Computed values

| compound | space group | case | functional | remark | result | measured |
|---|---|---|---|---|---|---|
| rhombohedral caesium germanium bromide | #160 | biaxially strained by +1% in the (0001) plane | PBE | - | cell length a 8.126 Å; cell length c 10.27 Å; density 3.776 g cm⁻³; mean nearest-neighbour distance 2.866 Å; minimum first-shell coordination distance d_min of Ge 2.566 Å; longest Ge bond length in the first coordination shell 2.566 Å | unstrained CsGeBr3 (R3m): a = 7.905, c = 9.976 Å (powder X-ray diffraction) |
| ordered InSe0.5S0.5 | #31 | - | PBE | - | cell length a 4.089 Å; unit-cell parameter b 10.86 Å; density 5.128 g cm⁻³; mean nearest-neighbour distance 2.608 Å | - |
| Na2WO4 | Fd-3m | - | r2SCAN | - | cell volume per atom 13.4 Å³/atom | volume = 13.59 Å³/atom (298 K, diffraction) |
| Ge5Ni6Tb2 | #139 | - | PBE | - | formation energy from the elements -0.55 eV per atom | - |
| ordered Hf0.5Zr0.5N | #123 | - | vdW-DF-C09 | - | average DOS within approximately ±0.2 eV of the Fermi level 0.308 states/eV per atom; average electron speed at the Fermi level 10.29 10⁵ m/s | - |
| O4TiV | #65 | - | PBE | - | formation energy from the elements -2.67 eV per atom | - |
| AlGaN2 | P4/mmm | +1% uniaxial strain along [110] | PBE+D3(BJ) | without LO-TO splitting | highest Γ-point phonon frequency 653 cm⁻¹ | - |
| 3R-molybdenum(IV) sulfide | #160 | +2.25% [0001]/[11-20] shear strain | GLLB-SC | doubtful: the result may have an error that comes from the set-up or the analysis | CBM effective mass 0.62 mₑ | MoS2 (P63/mmc): electron mass = 0.85 m_e (approximate, electron-doped surface layer, density of order 1e13 cm-2, ARPES) |
| zinc-blende CdTe | F-43m | +3% biaxial strain in the (111) plane | bond-order (force field) | - | wavenumber of the lowest-lying optical phonon at the Brillouin zone centre (negative if imaginary) 175.6 cm⁻¹ | - |
| Br3CsHg | #186 | - | PBEsol | - | density 5.513 g cm⁻³; mean nearest-neighbour distance 3.015 Å; cell length a 7.635 Å; cell length c 6.841 Å; minimum pair distance r_min around Hg sites 2.814 Å | - |
| GaPO4 (gallium orthophosphate) | #82 | - | PBE | - | cell volume per atom 15.5 Å³/atom | GaPO4 (P3121): volume = 12.74 Å³/atom (293 K, diffraction) |
| ordered Cd0.2Hg0.8Se | #119 | - | PBE | - | density 7.114 g cm⁻³; mean nearest-neighbour distance 2.705 Å; cell length a 4.429 Å; cell length c 31.17 Å; ⟨dNN⟩ (Hg site, 4-fold coordination) 2.712 Å | - |
| hcp cadmium metal | - | - | PBE | - | cell volume per atom 23.0 Å³/atom | volume = 21.59 Å³/atom (diffraction) |
| ordered Cd0.5Hg0.5S | #156 | uniaxial strain ε = +2% along [0001] | PBEsol | - | cell volume per atom 25.4 Å³/atom | - |
| matlockite-type BaClF | #129 | uniaxial strain ε = +0.5% along [110] | HSE06@PBE | - | calculated E_gap 6.88 eV | - |
| VNbO4 | P-4m2 | - | r2SCAN | - | calculated E_gap 0.00 eV | - |
| NbP | I41md | - | LDA | - | formation energy from the elements -1.09 eV per atom | - |
| BaCuSnO4 | I4mm | - | revPBE | - | formation energy from the elements -1.29 eV per atom | - |
| Ga6P5As | P3m1 | - | SevenNet-0 (machine-learned potential) | - | formation energy from the elements -0.41 eV per atom | - |
| ZrTiSi4 | F222 | +2.4% uniaxial strain along [100] | PET-OMat-S (machine-learned potential) | - | strain energy 6.820 meV per atom; uniaxial stress (tension positive) 5.724 GPa | - |
| Heusler Co2FeIn | Fm-3m | - | SevenNet-l3i5 (machine-learned potential) | - | cell volume per atom 13.4 Å³/atom | volume = 11.67 Å³/atom (diffraction) |
| AuInCl4 | C2/m | - | LDA | doubtful | hole conductivity effective mass (directional harmonic mean) 3.500 mₑ | - |
| ordered ReS0.5Se1.5 | #156 | - | MS2 | doubtful: it includes the strain energy of another functional's geometry | formation energy from the elements -0.10 eV per atom | - |
| Cu3PS4 | Pc | - | PET-OMAD-S (machine-learned potential) | - | largest normal-mode wavenumber at the simulation cell's Brillouin-zone center 452.0 cm⁻¹; energy per atom referenced to the Pmn21 atomic arrangement 122.6 meV per atom | - |